Simulation summary

Formula, Space group, Case, lab value, Method, Result
Ba4 Bi2 S1(100) surface, C2/m, 12.3 Å slab, -, r2SCAN+SOC, ionization potential 2.08 eV
Ag6 Au5 In3, P3m1, -, -, optPBE-vdW, density of states within about 0.4 eV of the Fermi energy 0.295 states/eV per atom
PtTa2Te6, C2/m, -, -, DFT-LDA, density of states within about 0.4 eV of the Fermi energy 0.301 states/eV per atom
Y3Ir7Ni2, C2/m, "neutral Ir vacancy (7-fold site), 36-atom cell", -, r2SCAN+SOC, density of states within about 0.4 eV of the Fermi energy 0.784 states/eV per atom
Ni1 Si1 V1, Pnma, -, "a = 5.956 Å (powder, Guinier X-ray diffraction, on the paper's own axes)", GGA-PBEsol, lattice parameter a 5.922 Å; unit-cell edge length b 3.503 Å; unit-cell edge length c 6.859 Å; crystal density 6.428 g/cm³; average nearest-neighbor distance ⟨dNN⟩ 2.324 Å; shortest interatomic distance d_min 2.240 Å
Mo1 Nb2 Ta1 W2(010) surface, Amm2, 4.5 Å slab, -, r²SCAN, average nearest-neighbor distance ⟨dNN⟩ 2.625 Å; film thickness (nucleus to nucleus) 2.449 Å; shortest interatomic distance d_min 2.515 Å
As1 B4 P2 Sb1, R3m, -, -, DFT-LDA, electron effective mass 0.31 m_e
Cd1 Hg2 S1 Se2(100) surface, Cmc21, 6.4 Å slab, -, HSE, electron affinity 4.08 eV